crystal & space group & system & method & result & measured \\
\hline
alpha-HGaO2 & Pnma & (010) surface, 7.4 Å film & HSE06@PBE & calculated smallest direct gap 4.328 eV & HGaO2 (Pnma): band gap = 5.27 eV (film) \\
GeO$_8$Sn$_2$Zn$_2$ & #12 & (100) surface plane, film thickness 15.6 Å & MACE-MPA-0 (machine-learned potential) & surface energy 0.26 J/m² & - \\
Cu$_3$In$_2$O$_6$Y & #12 & - & DFT (PBEsol) & electron effective mass 0.62 electron masses & - \\
GeSe$_6$Sn$_2$ & #12 & 2D sheet, 1 ML & vdW-DF-cx & electron affinity 5.53 eV & - \\